DFT results

| formula | symmetry | system | method | result | observed |
|---|---|---|---|---|---|
| B1 Be2 H1 O4 | Pbca, no. 61 | - | HSE06 | calculated band gap 7.77 eV | - |
| Cu2 O3 Si1 | Cmc21, no. 36 | (100) surface | r²SCAN | surface energy 0.56 J/m2 | - |
| Ge1 O2 | C2/c, no. 15 | - | B3LYP | calculated least direct gap 5.37 eV; density 4.22 g/cm³; energy above competing phases 46 meV/atom | Ge1 O2 (phase not stated): density = 4.228 g/cm³ (given as specific gravity); Ge1 O2 (rutile, P42/mnm): band gap = 4.6 eV (single crystal, spectroscopic ellipsometry) |
| ordered W0.5Mo0.5O3 | P-1, no. 2 | - | Meep, on r²SCAN+U with the gap of HSE06 | wire-grid extinction ratio at 248 nm 56.3 dB; wire-grid transmittance at 248 nm 41 % | - |
| pyrochlore Y2Ti2O7 | Fd-3m, no. 227 | - | r²SCAN+rVV10 | formation energy -3.71 eV/atom | formation enthalpy = -3874 kJ/mol (298 K) |
| As1 In1 O6 Si1 | P-31c, no. 163 | - | HSE06 | calculated least direct gap 4.98 eV; calculated band gap with spin-orbit coupling 4.77 eV; density 5.85 g/cm³; energy above competing phases 35 meV/atom | - |
| Al5 As2 Ga4 In1 Sb8 | P2, no. 3 | - | r²SCANh | volume 28.1 Å³/atom | - |
| Ge2 W1 | I4/mmm, no. 139 | - | r²SCAN, for the best-conducting or the mean polarisation | photon energy at which transitions between bands give an ε2 of 1 for the best-conducting or the mean polarisation 0.96 eV | - |
| Ru4SnGe3 | R3 | - | r²SCAN | bulk modulus 178 GPa | - |
| Mo1 N3 Rb3 | C2/m, no. 12 | (110) surface | r²SCAN | surface energy 0.37 J/m2 | - |
| Cs1 Cu1 O1 | P-3m1, no. 164 | - | r²SCAN+U | density 4.77 g/cm³; energy above competing phases 61 meV/atom | - |
| La2O2Te | I4/mmm | - | r²SCAN+rVV10 | net magnetic moment 0.00 μB/atom | - |